How well do first-principles methods describe C3H7N3O3S (P21/c)?

### Volume
| source | value | notes |
|---|---|---|
| r2SCAN+rVV10 | 9.41 Å³/atom | calculated |
| measured | 10.02 Å³/atom | 153 K, diffraction |
| measured | 10.44 Å³/atom | 298 K, diffraction |